Calculated properties

Compound  Symmetry  Case  Theory  Remark  Result  experiment
AuAg₂RbSe₂  C2/m  -  HSE06  -  volume 33.0 Å³/atom  -
ordered CuIn₀.₅Ga₀.₅S₂  I4̄2m  under an applied pressure of 4.5 GPa  HSEsol  -  calculated band gap 1.60 eV  -
Cs6H2ClF3  Cm  -  SevenNet-0 (machine-learned potential)  -  lowest optical phonon at the zone centre (negative if imaginary) 21.40 cm⁻¹  -
GaNiCo₂  P4/mmm  collinear uudd ordering  PBEsol  -  density of states within about 0.4 eV of the Fermi level 1.357 states/eV per atom; largest spin moment on one atom 1.238 μB; energy relative to the parallel start 44.46 meV per Co atom  -
Cu₉Ag₂ZnNi₃  Cm  -  PBEsol  -  energy of formation 0.06 eV/atom  -
C₁₄H₄S₁₂  P1̄  +2% [010] uniaxial strain  M06-HF  -  calculated band gap 7.09 eV  -
C4H6N6O3  C2/c  -  HSE06+D3  -  calculated band gap 3.45 eV  -
C6H4S4  P21/c  at 6 GPa  rVV10  -  volume 11.1 Å³/atom  C6H4S4 (P21/c) at ambient pressure: volume = 13.96 Å³/atom (150 K, diffraction)
stannite CdCu₂GeSe₄  I4̄2m  +2.4% [110] uniaxial strain  r2SCAN0  -  calculated band gap 1.57 eV  unstrained CdCu2GeSe4 (tetragonal stannite, I-42m): band gap = 1.2 eV (single crystal, 300 K, optical absorption)
SnHf₂Se₄Te₂  C2/m  -  HSE06+D3(BJ)  doubtful: it includes the strain energy of another functional's geometry  energy of formation -0.93 eV/atom  -
Ru₄CuNi₂Pt  P4mm  -  LDA  -  density of states within about 0.2 eV of the Fermi level 1.262 states/eV per atom  -
Ni₅TiSc₄  P4/mmm  -  MACE-MPA-0 (machine-learned potential)  -  volume 15.5 Å³/atom  -